Formula & Space group & System & Functional & Result & lab value \\
\hline
T-YNbO4 & - & (001) plane strained biaxially by -2% & r2SCAN & cell parameter a 5.095 angstrom; lattice constant c 11.13 angstrom; mass density 5.650 g/cm3; mean nearest-neighbour distance 1.937 angstrom; minimum first-shell coordination distance d_min of O 1.866 angstrom; longest center-to-vertex distance in the O coordination polyhedron 1.866 angstrom & unstrained YNbO4 (fergusonite, tetragonal, I41/a): density = 5.7 g/cm³ (natural mineral); unstrained YNbO4 (fergusonite-(Y), scheelite type, I41/a): a = 5.16, c = 10.89 Å \\
AgH2OCl & Pmma, no. 51 & - & PBEsol & mass density 4.047 g/cm3; mean nearest-neighbour distance 1.517 angstrom; cell parameter a 6.103 angstrom; unit-cell parameter b 4.041 angstrom; lattice constant c 5.368 angstrom; mean distance d_avg of the 2 nearest atoms from the Ag site 2.449 angstrom & - \\
C5H4Br2OS2 & C2/c, no. 15 & - & r²SCAN+D3(BJ) & cell parameter a 14.88 angstrom; unit-cell parameter b 7.856 angstrom; lattice constant c 7.378 angstrom; mass density 2.429 g/cm3; mean nearest-neighbour distance 1.364 angstrom; β angle of the conventional unit cell 105.4 deg & a = 14.903, b = 7.88, c = 7.401 Å (single crystal, 100 K, single-crystal diffraction, on the paper's own axes) \\
KHgNO3Cl2 & P63/mmc, no. 194 & - & CAM-B3LYP & theoretical minimum vertical band gap 8.374 eV & - \\
Sb2O3 & P63mc, no. 186 & at 4 GPa & r2SCAN & hole effective mass mh* harmonically averaged over directions 0.925 m_0 & - \\
MoSnTe4 & Cmc21 & - & r²SCAN+rVV10 & cell volume per atom 29.5 Å3/atom & - \\
FeB2 & R-3m, no. 166 & - & PBEsol & theoretical energy band gap 0.00 eV & - \\
Li2AgF3 & P-3m1 & at 4.5 GPa & LAK & hole effective mass mh* harmonically averaged over directions 2.752 m_0; median optical excitation energy 10.96 eV & - \\